Computed values

Crystal  Symmetry  Case  Method  Remark  Result  observed
Zr3Nb3C4  P3m1  -  MACE-MPA-0 (machine-learned potential)  -  volume per atom 15 Å^3/atom  -
B2 AlNi  -  cell parameters taken from AlCu  r2SCAN  -  DOS near E$_{F}$ (about ±0.2 eV) 0.441 states/eV per atom; mean Fermi velocity ⟨v$_{F}$⟩ 7.134 10⁵ m/s; largest single-site spin moment (m$_{max}$) 0.000 Bohr magnetons  -
Ba2Ag2PBi  P-6m2  -  SevenNet-0 (machine-learned potential)  -  lowest optical-branch frequency at the BZ center (negative for an imaginary mode) 41.56 1/cm  -
MoN  F-43m  -  rSCAN  -  DOS near E$_{F}$ (about ±0.2 eV) 0.993 states/eV per atom; mean Fermi velocity ⟨v$_{F}$⟩ 4.055 10⁵ m/s  -
Mo6CuPt  Pm-3  -  TPSS  doubtful: it includes the strain energy of another functional's geometry  heat of formation 0.0 eV/atom  -
Ba$_{3}$FeGe$_{5}$O$_{14}$  P1  -  PBE+U  -  heat of formation -2.5 eV/atom  -
Mg$_{2}$O$_{3}$Zn  C2/m  (001) in-plane biaxial strain of -0.75%  rigid-ion Morse (force field)  -  volume per atom 9 Å^3/atom  -
LiOH (lithium hydroxide)  P2$_{1}$/m  -  PBE0@PBE  -  calculated electronic band gap 7.2 eV  -
CoO$_{6}$Sr$_{2}$V  P4/mmm  external pressure of 8 GPa  PBEsol  doubtful  largest single-site spin moment (m$_{max}$) 1.432 Bohr magnetons  -
gamma-CuTi  P4/nmm  -  PBE  -  volume per atom 14 Å^3/atom  volume = 14.22 Å³/atom (diffraction)
MgSiN$_{2}$ (magnesium silicon nitride)  R$\bar{3}$m  -  PBE  doubtful: it includes the strain energy of another functional's geometry  ΔE relative to Pna21 273.1 meV per atom  -
FePdPt$_{2}$  P4/mmm  -  r2SCAN  not the ground state; without LO-TO splitting  highest optical phonon frequency at Γ 215 1/cm  -
cubic thallium(I) bromide  Pm$\bar{3}$m  -  rev-vdW-DF2  -  volume per atom 31 Å^3/atom  volume = 31.52 Å³/atom (diffraction)
hcp yttrium  P6$_{3}$/mmc  (0001) in-plane biaxial strain of -1.2%  r2SCAN  -  volume per atom 33 Å^3/atom  unstrained Y (P63/mmc): volume = 33.01 Å³/atom (diffraction)
simple cubic antimony  -  external pressure of 8 GPa  PBE+D3(BJ)  doubtful  DOS near E$_{F}$ (about ±0.2 eV) 0.423 states/eV per atom  -
BaCaZr2O6  P4/mmm  -  PBE  -  electron effective mass 0.51 m_0  -
ordered Ni$_{3}$Ga$_{0.5}$Al$_{0.5}$  P4/mmm  -  WC  -  DOS near E$_{F}$ (about ±0.2 eV) 0.927 states/eV per atom; spin polarization near the Fermi level -34.56 %; largest single-site spin moment (m$_{max}$) 0.234 Bohr magnetons  -
Co3Ag3Sn2  R3m  spins alternating (10-10) planes  WC  -  DOS near E$_{F}$ (about ±0.4 eV) 1.021 states/eV per atom; largest single-site spin moment (m$_{max}$) 1.526 Bohr magnetons  -
Cr$_{2}$ReWZr$_{2}$  C2/m  -  r2SCAN  -  volume per atom 16 Å^3/atom  -
InScO3  P2/m  -  SevenNet-0 (machine-learned potential)  -  compression modulus 130 GPa  -
AlO$_{6}$Sc$_{3}$  R$\bar{3}$  -  MACE-MPA-0 (machine-learned potential)  without LO-TO splitting  highest optical phonon frequency at Γ 708 1/cm  -
PtRb$_{2}$S$_{2}$  Immm  (001) in-plane biaxial strain of -1.5%  PBE  -  length of lattice vector a 3.633 Å; cell parameter along the b axis 7.265 Å; lattice constant c 10.10 Å; crystallographic density D$_{x}$ 5.359 g/cm3; average nearest-neighbor distance 2.785 Å; min. S–1NN distance 2.380 Å  PtRb2S2 (Immm): a = 3.64, b = 7.33, c = 9.87 Å (diffraction, on the paper's own axes)
NbP  I41md  -  SevenNet-0 (machine-learned potential)  -  compression modulus 179 GPa  bulk modulus = 207 GPa (synchrotron XRD in a diamond anvil cell)
ZnO  F-43m  -1% biaxial strain in the (111) plane  PBE  without LO-TO splitting  highest optical phonon frequency at Γ 370 1/cm  unstrained ZnO (P63mc): highest zone-centre phonon = 551.7 cm⁻¹ (single crystal, 10 K, inelastic neutron scattering)
beta′-AuZn  -  (001) in-plane biaxial strain of -3.6%  r2SCAN  -  volume per atom 16 Å^3/atom  unstrained AuZn (Pm-3m): volume = 15.48 Å³/atom (diffraction)
NiCu2Al  Cmmm  -3% biaxial strain in the (010) plane  PET-OMat-S (machine-learned potential)  -  E(ε) − E(0) 5.767 meV per atom; direction-averaged in-plane stress σ$_{ip}$ (positive for tension) -2.958 GPa  -
CdSn2ZnO4  Pmm2  at 6 GPa  r2SCAN+D3(BJ)  -  DOS near E$_{F}$ (about ±0.2 eV) 0.103 states/eV per atom  -
O$_{9}$Pb$_{3}$Ti$_{2}$Zr  Pmm2  (001) in-plane biaxial strain of +1%  PBE  doubtful  hole eff. mass (directional harmonic avg.) 0.582 m_0  -
AsCaCr$_{2}$P  I4mm  -  MACE-MPA-0 (machine-learned potential)  doubtful: it relaxed to a cell whose proportions differ from the given one's by over 8%  elastic constant C$_{44}$ 22.72 GPa; Poisson's ratio (Hill) 0.320; speed of sound (longitudinal, polycrystalline) 4.417 km/s; S-wave velocity of the polycrystalline material 2.275 km/s; Debye temperature derived from elastic moduli 292.4 K  -
ordered GeSe$_{0.5}$Te$_{0.5}$  P3m1  under uniaxial strain of +1.5% in the [11$\bar{2}$0] direction  HSE06  -  calculated smallest valence-to-conduction band gap at the same k-point 0.604 eV  -
TiNiGe  Pnma  +2.4% biaxial strain in the (010) plane  PBEsol  -  calculated electronic band gap 0.0 eV  -
theta-aluminum oxide  -  -  LDA  -  hole eff. mass (directional harmonic avg.) 4.098 m_0  -